Simulation summary

With PBEsol+D3, we obtain for ordered Ge0.5Si0.5C (space group P-6m2) (+0.5% axial strain in the [1-100] direction) a calculated E_gap of 1.59 eV. Calculations on wurtzite AlSb (space group P63mc) (-2.25% equibiaxial strain in (0001), other strain components zero) with PET-MAD-S 1.6 (machine-learned potential) yield an elastic strain energy of 12.52 meV atom⁻¹ and an average in-plane stress (tensile positive) of -3.144 GPa. Calculations on SnCu2Au2Sb (space group I4mm) ((001)-plane biaxial strain: +2%) with HSE06 yield a density of states N(E) averaged over approximately EF ± 0.2 eV of 0.235 states/eV per atom and an average in-plane stress (tensile positive) of 2.111 GPa. Calculations on ordered In0.8Al0.2As (space group I-4m2) (same cell size and shape as In4AlP5) with HSE06 yield a calculated Eg^dir of 1.400 eV. Calculations on GeSb4Se7 (space group P-3m1) (+3% [1-100]/[0001] shear strain) with LDA yield an elastic strain energy of 2.969 meV atom⁻¹ and a shear component of the stress tensor of 1.318 GPa. Calculations on SnAu2Sb (space group R-3m) ((11-20)-plane biaxial strain: -0.75%) with PET-OMat-S (machine-learned potential) yield an elastic strain energy of 0.715 meV atom⁻¹ and an average in-plane stress (tensile positive) of -0.655 GPa. With N12, we obtain for Sr3Sc2O5Se (space group P4/mmm) (remark: doubtful) a hole effective mass mh* harmonically averaged over directions of 0.978 m₀. Calculations on Ca2SnSe3 (space group Immm) with LDA yield a calculated E_gap of 1.15 eV. With PBEsol, we obtain for CoTiGe (space group P-6m2) a net magnetization of 0.09 Bohr magnetons per atom. With DD-r2SCANH, we obtain for 2H-MoTe2 (space group P63/mmc) (-1% biaxial strain in the (0001) plane) a calculated E_gap of 1.15 eV. In experiments on unstrained MoTe2 (P63/mmc), the band gap is 0.94 eV (room-temperature photoluminescence). Calculations on RuNb11 (space group Immm) with AM05 yield a density of states N(E) averaged over approximately EF ± 0.4 eV of 1.124 states/eV per atom. With revPBE0, we obtain for ordered Ga0.75Al0.25P (space group I-42m) a calculated E_gap of 2.98 eV.